Q: What does HSE06 give for CaCdO2 (space group #51)?
A: The total magnetic moment per atom is 0.00 Bohr magnetons per atom.

Q: What does HSE06 with spin-orbit coupling where it matters, at 300 K give for CuInSe4Si (space group #82)?
A: The m*_DOS,h (HSE06) is 0.57 m_e.

Q: What does r2SCAN give for HgMg3Pt2 (space group #123)?
A: The r2SCAN plasma frequency is 7.21 eV, the r2SCAN square-wire resistivity ρ (w = 8 nm, T = 300 K) is 14.8 uOhm cm, the phonon-limited resistivity at 77 K from the Ziman formula (r2SCAN) is 1.26 uOhm cm, the Drude relaxation time at room temperature (r2SCAN) is 15.5 fs, the phonon-limited temperature coefficient of resistivity α (r2SCAN, 300 K) is 0.349 % per K and the resistivity anisotropy ρ_max/ρ_min is 1.26.

Task: estimate the r²SCAN+rVV10 result for cubic O2Zr.
Answer: max. AOFM for longitudinal acoustic waves 0.96 10⁻¹⁵ s³/kg, Brillouin figure (n⁷p²/ρv)_max 103 10⁻⁹ m² s/kg, pressure coefficient of the mean refractive index -0.84 10⁻³ per GPa and max. stress optical coefficient (SOC) 4.69 per TPa

Task: estimate the r2SCAN result for AsTl (space group #216).
Answer: average volume per atom 30.8 Å^3/atom

Q: What does r²SCAN, with independent particles give for Ag4Ga4Sr3 (space group #71)?
A: The imaginary refractive index k of the film at 365 nm is 2.41 and the 365 nm refractive index (RI) of the film is 1.50.

Q: What does r2SCAN give for AsNbSi (space group #129)?
A: The phonon-limited resistivity along the most conductive direction at room temperature is 37.25 uOhm cm.

Q: What does PBEsol give for Pd3Sn4 (space group #12)?
A: The incompressibility is 109 GPa.

Q: What does r2SCAN give for CrMg2S8Y3 (space group #166)?
A: The average volume per atom is 23.2 Å^3/atom.

Task: estimate the HSE06 result for Bi6MoO12 (space group #148).
Answer: computed smallest direct gap 2.89 eV

Task: estimate the r2SCAN result for Pd5RbSb3 (space group #63).
Answer: formation energy from the elements -0.50 eV per atom

Task: estimate the r²SCAN+rVV10, from the optical spectrum result for Ti2Sn (space group P63/mmc).
Answer: ωp,intra 1.69 eV

Q: What does r²SCAN+rVV10 give for defect chalcopyrite HgIn2Te4 (space group I-4)?
A: The theoretical density is 6.35 g cm⁻³, the energy relative to the most stable decomposition products is -16 meV/atom and the cohesive energy Ec is 2.67 eV per atom.
Experiment gives it a density of 6.595 g/cm³ (tetragonal, chalcopyrite type, calculated from lattice parameters).

Q: What does r2SCAN give for GeO5Sr3 (space group #108)?
A: The maximum electromechanical coupling coefficient k_t² is 11.6 %, the piezoelectric charge coefficient d33 along the direction of its maximum is 17.8 pC/N, the maximum longitudinal piezoelectric stress coefficient is 2.09 C m⁻², the maximum e31,f is 0.67 C m⁻², the maximum piezoelectric voltage constant g33 is 64.0 mV m/N and the highest thin-film figure of merit for energy harvesting (e31,f²/ε) is 2.3 GPa.

Q: What does r2SCAN give for La3MgN (space group #221)?
A: The average volume per atom is 27.8 Å^3/atom.

Q: What does r²SCAN+rVV10 give for the (100) CdCu2Se2SnTe2 surface (space group #5)?
A: The surface energy is 0.39 J/m2.

Q: What does r2SCAN give for arsenopyrite-type RhSb2?
A: The total magnetic moment per atom is 0.00 Bohr magnetons per atom.

Task: estimate the r²SCAN+U result for Na3O8V3 (space group #147).
Answer: average volume per atom 12.5 Å^3/atom

Task: estimate the Meep, on PBEsol result for La3Bi2Se (space group P-3m1) (gap: HSE06, wavelength: 193, period: 100, width: 30, height: 150).
Answer: wire-grid extinction ratio (ER) at λ = 193 nm 16.8 dB and 193 nm transmittance as a wire-grid polarizer 31 %

Q: What does r2SCAN give for Ge4MnNi15 (space group #123)?
A: The formation energy from the elements is -0.23 eV per atom.

Q: What does PBEsol give for As2C3Ti5 (space group #166)?
A: The room-temperature resistivity is 31.1 uOhm cm.

Task: estimate the r²SCAN+rVV10 result for BaInAs (space group P4/nmm).
Answer: formation energy from the elements -0.88 eV per atom

Task: estimate the r2SCAN result for antiperovskite La3AlN (space group Pm-3m).
Answer: theoretical density 5.73 g cm⁻³, energy relative to the most stable decomposition products -65 meV/atom, cohesive energy Ec 4.92 eV per atom and Fermi-level density of states 0.46 per eV per atom

Q: What does r2SCAN give for Ga2O6Sr3 (space group #139) (remark: without LO-TO splitting)?
A: The top zone-centre optical mode is 648 cm⁻¹.

Task: estimate the r²SCAN+rVV10 result for the (010) CdGaSbTe surface (space group #29).
Answer: VBM depth below vacuum 4.91 eV

Task: estimate the r2SCAN result for CdCu2GeS3Te (space group #8).
Answer: total magnetic moment per atom 0.00 Bohr magnetons per atom

Q: What does r2SCAN give for Zr2Pd3P3 (space group Pnma)?
A: The maximum phonon frequency ω_max at the Gamma point (no NAC) is 420 cm⁻¹, the min. optical phonon freq. is 47 cm⁻¹ and the root-mean-square vibrational frequency is 211.7 cm⁻¹.

Q: What does r2SCAN give for AlHgSr (space group #62)?
A: The average volume per atom is 26.0 Å^3/atom.

Q: What does r2SCAN give for Hg2CdS3 (space group Cc)?
A: The phononic thermal conductivity κph parallel to the crystallographic a axis at room temperature from the BTE at the r2SCAN level is 0.54 W m⁻¹ K⁻¹, the lattice contribution to the thermal conductivity along b at room temperature (Boltzmann transport, r2SCAN meta-GGA) is 0.49 W m⁻¹ K⁻¹, the κph ∥ c (300 K, BTE, r2SCAN) is 0.65 W m⁻¹ K⁻¹, the MFP below which phonons contribute 50% of κ_lat at room temperature (r²SCAN, BTE) is 6.8 nm, the isotope-pure κph at room temperature, averaged over directions (BTE, r2SCAN) is 0.57 W m⁻¹ K⁻¹ and the four-phonon (4ph) share of scattering among the phonons responsible for heat transport at room temperature from the Peierls–Boltzmann equation in r2SCAN is 34.4 %.

Q: What does r2SCAN give for F5RbTh (space group #57)?
A: The total magnetic moment per atom is 0.00 Bohr magnetons per atom.

Q: What does r2SCAN give for Mg2Si (space group #225) (remark: without LO-TO splitting)?
A: The top zone-centre optical mode is 287 cm⁻¹.
When it is measured, the highest zone-centre phonon is 266.9 cm⁻¹ (300 K, infrared-active TO mode).

Task: estimate the Boltzmann equation in r²SCAN, with S's mass set to 8 result for Al2SSi (space group #122) (temperature: 300, mass of: S, mass: 8.0).
Answer: relative coherence contribution to the lattice thermal conductivity at room temperature (BTE, r2SCAN, one element's mass changed) 0.75 %, four-phonon contribution to the total scattering rate of heat-carrying phonons at room temperature with one element's mass modified (BTE, r2SCAN) 8.2 %, phonon mean free path at 50% cumulative lattice thermal conductivity at room temperature (BTE, r2SCAN, one element's mass changed) 225.9 nm, BTE-calculated LTC along the a axis at room temperature using r2SCAN with one element assigned a different mass 28.42 W m⁻¹ K⁻¹, phonon thermal conductivity along the b axis at room temperature from r²SCAN Boltzmann transport calculations with the mass of one atomic species modified 28.42 W m⁻¹ K⁻¹ and c-axis lattice thermal conductivity at room temperature from the Boltzmann transport equation in r2SCAN with the atomic mass of one element altered 28.98 W m⁻¹ K⁻¹